MnFe2Co3 in P4/mmm by MEAM (force field) (remark: without LO-TO splitting) → maximum zone-center phonon frequency (no LO-TO splitting) 288 cm⁻¹
PbSTe in P63mc by rVV10 (remark: without LO-TO splitting) → maximum zone-center phonon frequency (no LO-TO splitting) 187 cm⁻¹
Cd2Pb2AsP2Sb in C2 by r²SCAN (remark: without LO-TO splitting) → maximum zone-center phonon frequency (no LO-TO splitting) 280 cm⁻¹
SC16 GaAs, (111) in-plane biaxial strain of +0.75% by r²SCAN (remark: without LO-TO splitting) → maximum zone-center phonon frequency (no LO-TO splitting) 252 cm⁻¹; vs experimental value: unstrained GaAs (F-43m): highest zone-centre phonon 267.5 cm⁻¹ (zone-centre TO phonon)
TiHfCN in I-4m2 by MACE-MPA-0 (machine-learned potential) (remark: without LO-TO splitting) → maximum zone-center phonon frequency (no LO-TO splitting) 663 cm⁻¹
Ga2NAs in P3m1, (11-20) in-plane biaxial strain of +0.5% by SevenNet-0 (machine-learned potential) (remark: without LO-TO splitting) → maximum zone-center phonon frequency (no LO-TO splitting) 455 cm⁻¹
Fr2AsOCl4F in I4mm by r²SCAN (remark: without LO-TO splitting) → maximum zone-center phonon frequency (no LO-TO splitting) 851 cm⁻¹
AuBiS2 in R-3m, (0001) in-plane biaxial strain of +1.5% by PET-OMat-S (machine-learned potential) (remark: without LO-TO splitting) → maximum zone-center phonon frequency (no LO-TO splitting) 371 cm⁻¹
MgCdSn2P4 in I-4 by r²SCAN (remark: without LO-TO splitting) → maximum zone-center phonon frequency (no LO-TO splitting) 363 cm⁻¹
weberite-type La3TaO7, ε_[010] = -2%, uniaxial by r²SCAN (remark: without LO-TO splitting) → maximum zone-center phonon frequency (no LO-TO splitting) 838 cm⁻¹
Ta2Mo3IrAl2 in P4mm by MACE-MPA-0 (machine-learned potential) (remark: without LO-TO splitting) → maximum zone-center phonon frequency (no LO-TO splitting) 269 cm⁻¹
CuZn2GaTe4 in I-42m, under biaxial strain of +1.6% in the (100) plane, other dimensions fixed by HSE (remark: without LO-TO splitting) → maximum zone-center phonon frequency (no LO-TO splitting) 195 cm⁻¹